Computed values

| Compound | Space group | Theory | Result | measured |
|---|---|---|---|---|
| Ca2ZnC6 | P-3m1 | r²SCAN+rVV10 | formation enthalpy -0.10 eV/atom | - |
| K₂SiS₄ | #12 | DFT-HSE06 | calculated band gap Eg 3.46 eV | - |
| SnNb₃O₈ | #47 | DFT-r2SCAN | current spin polarization (I_maj − I_min)/(I_maj + I_min) 0.00 %; minimum plasma frequency over all directions 2.29 eV; free-carrier plasma frequency along the direction where it is highest 5.32 eV; resistivity–mean free path product 16.5 10⁻¹⁶ Ω m²; best-axis ρλ product 8.3 10⁻¹⁶ Ω m²; resistivity × electron MFP, worst axis 39.3 10⁻¹⁶ Ω m² | - |
| Zn(IO3)2 | P21/c | r²SCAN+rVV10 | bulk modulus B0 35 GPa | Zn(IO3)2 (P21): bulk modulus 21.6 GPa (powder, high-pressure X-ray diffraction) |
| (OF₂)(PF₅) | #2 | r²SCAN+rVV10 | crystallographic density Dx 2.56 g/cm^3; decomposition energy (negative if stable) 32 meV/atom; E_coh 3.29 eV/atom | - |
| Zr₂TiO₆ | #14 | DFT-r2SCAN | crystallographic density Dx 5.30 g/cm^3; decomposition energy (negative if stable) 40 meV/atom; E_coh 7.24 eV/atom | - |
| sulvanite-type Cu₃TaTe₄ | - | DFT-HSE06 | calculated band gap Eg 1.73 eV | - |
| Nb₅C₄O₂ | #164 | DFT-r2SCAN | average volume per atom 11.6 Å³/atom | - |